With rVV10, we obtain for C6H16O14 (P-1, triclinic) (P = 1 GPa) a mean atomic volume of 7.2 Å³ per atom. In the lab, C6H16O14 (P-1) at ambient pressure shows a volume of 7.50 Å³/atom (295 K, diffraction).